OsSi₄P₄ (P1); DFT-r2SCAN; lattice constant a: 4.962 Å; lattice constant b: 5.637 Å; lattice constant c: 6.192 Å; density: 4.662 g/cm³; mean distance to the nearest neighbour: 2.274 Å; shortest distance from P to its first shell of neighbours: 2.220 Å
LiYTe2 (P-3m1); DFT-r2SCAN; lattice constant a: 4.305 Å; lattice constant c: 7.160 Å; density: 5.073 g/cm³; mean distance to the nearest neighbour: 3.052 Å
monoclinic WO₃ (P2₁/c), +3% uniaxial deformation along [010]; DFT-PBEsol (remark: doubtful: the cells may differ in a second way, such as a distortion that only some of them made, so their differences needn't come from the stated change); lattice constant a: 7.466 Å; lattice constant c: 10.75 Å; shortest distance from W to its first shell of neighbours: 1.778 Å; longest distance from W to its first shell of neighbours: 2.110 Å; mean transverse strain: -0.501 %; vs observed: WO3 (monoclinic, P21/c): a = 7.297, b = 7.528, c = 7.68 Å (powder, P21/n setting, XRD Rietveld refinement, on the paper's own axes)
TaNbAs4 (Cm), -3% uniaxial strain along [001]; DFT-r2SCAN; lattice constant a: 9.358 Å; lattice constant b: 3.442 Å; lattice constant c: 7.584 Å; density: 8.902 g/cm³; mean distance to the nearest neighbour: 2.590 Å; shortest distance from Ta to its first shell of neighbours: 2.626 Å
PbHfO₃ (R3m), pressure: 10 GPa; DFT-HSE06; lattice constant a: 5.734 Å; lattice constant c: 7.060 Å; density: 10.75 g/cm³; mean distance to the nearest neighbour: 2.084 Å; change in volume: -5.757 %
ZnBiI (Cmcm), +0.8% uniaxial deformation along [001]; r2SCAN+D3(BJ); lattice constant a: 4.784 Å; lattice constant b: 20.77 Å; lattice constant c: 4.328 Å; density: 6.199 g/cm³; mean distance to the nearest neighbour: 2.686 Å; shortest distance from Zn to its first shell of neighbours: 2.682 Å
Hf₄NiAl (I422); DFT-PBEsol; lattice constant a: 6.697 Å; lattice constant c: 4.928 Å; density: 12.02 g/cm³; mean distance to the nearest neighbour: 2.699 Å
Ti3S (Cmcm); DFT-r2SCAN; lattice constant a: 3.342 Å; lattice constant b: 9.342 Å; lattice constant c: 7.687 Å; density: 4.861 g/cm³; mean distance to the nearest neighbour: 2.491 Å
rutile VO₂ (P4₂/mnm); DFT-r2SCAN; lattice constant a: 4.540 Å; lattice constant c: 2.831 Å; density: 4.721 g/cm³; mean distance to the nearest neighbour: 1.910 Å; vs observed: a = 4.554, c = 2.856 Å (tetragonal VO2(R), above the 68 C transition), density 4.65 g/cm³ (C4 (rutile type))
MgNbIrNi (F4̄3m); DFT-r2SCAN; lattice constant a: 6.189 Å; density: 10.31 g/cm³; mean distance to the nearest neighbour: 2.680 Å
TaNbN2 (Pmma); DFT-r2SCAN; lattice constant a: 5.601 Å; lattice constant b: 2.959 Å; lattice constant c: 5.127 Å; density: 11.80 g/cm³; mean distance to the nearest neighbour: 2.206 Å
Ca₅Mg (P4/mmm); DFT-r2SCAN; lattice constant a: 3.992 Å; lattice constant c: 14.82 Å; density: 1.580 g/cm³; mean distance to the nearest neighbour: 3.678 Å; mean distance from Mg to its 8 nearest neighbours: 3.432 Å
Nb2Ru (P-3m1), at 8 GPa; DFT-r2SCAN; lattice constant a: 4.478 Å; lattice constant c: 5.469 Å; density: 10.03 g/cm³; mean distance to the nearest neighbour: 2.719 Å; shortest distance from Nb to its first shell of neighbours: 2.712 Å; longest distance from Nb to its first shell of neighbours: 2.757 Å
GaAl₂AsSb₂ (P3m1); DFT-r2SCAN; lattice constant a: 4.235 Å; lattice constant c: 20.95 Å; density: 4.514 g/cm³; mean distance to the nearest neighbour: 2.570 Å
HgPb₂Sn₂Te₅ (Imm2); DFT-r2SCAN; lattice constant a: 4.506 Å; lattice constant b: 6.373 Å; lattice constant c: 22.61 Å; density: 7.626 g/cm³; mean distance to the nearest neighbour: 3.154 Å
ScSe (P6̄m2); DFT-r2SCAN; lattice constant a: 3.666 Å; lattice constant c: 3.547 Å; density: 4.986 g/cm³; mean distance to the nearest neighbour: 2.761 Å
A15 Ti₃Pt, pressure: 4.5 GPa; DFT-r2SCAN; lattice constant a: 4.980 Å; density: 9.107 g/cm³; mean distance to the nearest neighbour: 2.564 Å; shortest distance from Ti to its first shell of neighbours: 2.490 Å; longest distance from Ti to its first shell of neighbours: 3.050 Å; change in volume: -2.491 %; vs observed: Ti3Pt (A15, Pm-3n) at ambient pressure: a = 5.033 Å
Pb4S3Se (P4/mmm); DFT-r2SCAN; lattice constant a: 4.260 Å; lattice constant c: 12.08 Å; density: 7.607 g/cm³; mean distance to the nearest neighbour: 2.987 Å
w-BN, -2.4% uniaxial deformation along [11̄00]; DFT-r2SCAN; lattice constant a: 2.503 Å; lattice constant c: 4.216 Å; density: 3.553 g/cm³; mean distance to the nearest neighbour: 1.535 Å; shortest distance from B to its first shell of neighbours: 1.535 Å; longest distance from B to its first shell of neighbours: 1.578 Å; vs observed: unstrained BN (wurtzite, P63mc): a = 2.55 Å (300 K), density 3.48 g/cm³ (300 K)
ZnCdSn₃O₈ (Cm), +0.5% uniaxial deformation along [010]; DFT-r2SCAN; lattice constant a: 10.25 Å; lattice constant b: 6.265 Å; lattice constant c: 5.403 Å; density: 6.476 g/cm³; mean distance to the nearest neighbour: 2.049 Å; shortest distance from Sn to its first shell of neighbours: 2.015 Å
Ti₂CuHg (P4/mmm); DFT-r2SCAN; lattice constant a: 2.800 Å; lattice constant c: 4.107 Å; density: 9.279 g/cm³; mean distance to the nearest neighbour: 2.800 Å; mean distance from Hg to its 12 nearest neighbours: 2.835 Å; mean distance from Cu to its 12 nearest neighbours: 2.835 Å
BeCdZn2S4 (R3m); DFT-r2SCAN; lattice constant a: 3.788 Å; lattice constant c: 37.86 Å; density: 4.029 g/cm³; mean distance to the nearest neighbour: 2.272 Å; shortest distance from S to its first shell of neighbours: 2.080 Å; longest distance from S to its first shell of neighbours: 2.508 Å
Cu₄Sn (I4/m); DFT-r2SCAN; lattice constant a: 5.934 Å; lattice constant c: 3.825 Å; density: 9.196 g/cm³; mean distance to the nearest neighbour: 2.553 Å; mean distance from Sn to its 12 nearest neighbours: 2.692 Å
Rb₂YScS₄ (P2/m); DFT-r2SCAN; lattice constant a: 6.859 Å; lattice constant b: 3.963 Å; lattice constant c: 7.959 Å; density: 3.470 g/cm³; mean distance to the nearest neighbour: 2.823 Å; β of the conventional cell: 106.7 °